Benchmark for C9Fe3O9Te2 (P-1)

Volume
- calculated, r²SCAN+rVV10+SOC: 16.32 Å³/atom
- calculated, rVV10: 16.65 Å³/atom
- calculated, r²SCAN+rVV10: 16.32 Å³/atom
- expt.: 17.23 Å³/atom (diffraction)